crystal & space group & method & remark & ΔE$_{f}$ [eV per atom] & measured \\
\hline
BaCa3Zn2N2Sb2 & Pm & SCAN & doubtful: it includes the strain energy of another functional's geometry & -0.89 & - \\
hexagonal WO$_{3}$ & P6$_{3}$/mcm & HSE06 & doubtful: it includes the strain energy of another functional's geometry & -2.11 & WO3 (P21/c): formation enthalpy = -842.9 kJ/mol \\